Calculated properties

Calculations on CoPd5 [C2/m] with EAM (force field) yield a bulk modulus K of 204 GPa.
Calculations on anorpiment (arsenic(III) sulfide) [P-1] (at 0.5 GPa) with r²SCAN+D3(BJ) yield an electron effective mass m* of 0.75 m_e.
With r²SCAN+D3(BJ), we obtain for C5H5NO3S [P2_1/c] (at 6 GPa) a wavenumber of the lowest-lying optical phonon at the Brillouin zone centre (negative if imaginary) of 38.63 cm^-1.
With DFT (r2SCAN), we obtain for CrNi2AuN [P4/mmm] (remark: not the ground state; doubtful) an enthalpy of formation of -0.18 eV atom⁻¹.
Calculations on TaW4MoC6 [P3m1] with DFT (PBEsol) yield an enthalpy of formation of 0.43 eV atom⁻¹.
Calculations on Ni2Cu4Al9 [P-3m1] with DFT (PBEsol) yield a DOS within ~0.4 eV of E_F of 0.239 states/eV per atom.
Calculations on AlTa3 [Immm] with RPA@r²SCAN yield an enthalpy of formation of -0.08 eV atom⁻¹. In the lab, AlTa3 (phase not stated) shows a formation enthalpy of -37.2 kJ/mol, or -0.0964 eV/atom (298 K, Knudsen effusion mass spectrometry).
Calculations on GeF4 [I-43m] with r²SCAN+D3(BJ) yield a calculated minimum direct band gap of 6.462 eV.
With r²SCAN+rVV10, we obtain for Nb4Ni3 [P6/mmm] a V/N of 14.5 Å^3/atom.
With AM05, we obtain for In3B3As4Sb2 [P3m1] a DOS within ~0.4 eV of E_F of 0.226 states/eV per atom.
Calculations on Hf4Ru3Co [Pmmm] (+0.5% biaxial strain in the (001) plane) with PET-OMat-S (machine-learned potential) yield a total energy per atom referenced to zero strain of 0.805 meV per atom and an average in-plane stress (tensile positive) of 1.523 GPa.
With DFT (PBEsol), we obtain for Au2CdGeS3Se [Cm] an enthalpy of formation of -0.21 eV atom⁻¹.
With LDA (VWN), we obtain for Co4Au5 [I4/mmm] (FM state) a DOS within ~0.4 eV of E_F of 1.121 states/eV per atom, a spin polarisation near the Fermi level of -73.15 % and a maximum atom-resolved spin moment of 1.770 μ_B.
With DFT (PBEsol), we obtain for WIr8 [I4/mmm] a DOS within ~0.2 eV of E_F of 0.760 states/eV per atom, a polycrystalline shear modulus in the Voigt-Reuss-Hill approximation of 236.8 GPa, a Hill Young's modulus E_H of 588.3 GPa, a second-order elastic constant C11 of 717.9 GPa, a second-order elastic constant C12 of 155.4 GPa and a second-order elastic constant C13 of 263.0 GPa.
Calculations on IrPbTe4 [P2/m] with DFT (r2SCAN) yield a DOS within ~0.2 eV of E_F of 0.417 states/eV per atom.
With hybrid DFT (HSE06), we obtain for Pb2SnS3 [Pmmn] (+1% isotropic strain within the (001) plane) a calculated minimum direct band gap of 1.246 eV, a total energy per atom referenced to zero strain of 1.941 meV per atom and an average in-plane stress (tensile positive) of 1.209 GPa.
With hybrid DFT (HSE06), we obtain for ZnB2GeN4 [I-42m] a calculated minimum direct band gap of 4.888 eV.
With PBEsol+D3, we obtain for MgGa2SSe3 [P1] (+1% uniaxial strain along [001]) a total energy per atom referenced to zero strain of 0.404 meV per atom and an axial stress under uniaxial loading (tensile positive) of 0.556 GPa.
Calculations on CsClF6 [R-3m] with hybrid DFT (HSE06) yield a calculated minimum direct band gap of 4.690 eV and a median optical transition energy of 9.047 eV.
Calculations on ordered In0.6Al0.4P0.6As0.4 [Cm] with AM05 yield a harmonic mean of the directional hole effective masses of 0.193 m_e.
Calculations on LuRu2GeSi [I4mm] with PBEsol+DMFT yield a largest persistent d-electron local moment in the paramagnet of 0.086 μ_B, a max. instantaneous d moment of 1.430 μ_B and a quasiparticle mass enhancement factor m*/m_b of 1.090.
Calculations on MoCo4Cu [I422] with PBEsol+DMFT yield a calculated E_gap of 0.00 eV.
With DFT (PBEsol), we obtain for ordered MnAl1.5Ga1.5 [C222] an enthalpy of formation of -0.14 eV atom⁻¹.
Calculations on InGa3N3Sb [Cm] with DFT (PBEsol) yield a V/N of 18.5 Å^3/atom.
With hybrid DFT (HSE06), we obtain for Y3Sc3Ga2N8 [R3m] a V/N of 12.0 Å^3/atom.
With r²SCAN+rVV10, we obtain for Ti3MnPd4 [P4/mmm] (-2.4% (001) biaxial strain, out-of-plane dimension fixed) a DOS within ~0.2 eV of E_F of 0.529 states/eV per atom.
Calculations on Ti5Mo4Ir [P4/mmm] with DFT (r2SCAN) yield a calculated E_gap of 0.00 eV.
Calculations on AlSBr [P3m1] with PET-OMAD-S+D3(BJ) (machine-learned potential) yield a V/N of 23.3 Å^3/atom.
Calculations on barium hexafluoroiridate(IV) (BaIrF6) [R-3m] with SevenNet-0 (machine-learned potential) yield a second-order elastic constant C44 of 13.37 GPa, an isotropic Poisson ratio (VRH) of 0.382, a longitudinal wave speed c_L in a polycrystal of 3.254 km s⁻¹, a S-wave velocity of the polycrystalline material of 1.420 km s⁻¹ and a θ_D^el of 191.1 K.
Calculations on α-tin monoselenide (under uniaxial strain of -1.5% in the [001] direction) with rev-vdW-DF2 yield a calculated minimum direct band gap of 0.631 eV. Experimentally, unstrained SnSe (orthorhombic (GeS-type, Pnma)) has a smallest direct gap of 1.07 eV (single crystal, 20 K, photoreflectance).
Calculations on NaNbSe2 [P-6m2] with HISS+SOC yield a V/N of 20.2 Å^3/atom. As measured, NaNbSe2 (P63/mmc) has a volume of 20.10 Å³/atom (diffraction).
Calculations on FeIrCuZn [F-43m] with DFT (LDA) yield a Fermi-surface average of v_F of 3.019 10⁵ m/s, a spin polarisation near the Fermi level of -57.20 % and a maximum atom-resolved spin moment of 2.594 μ_B.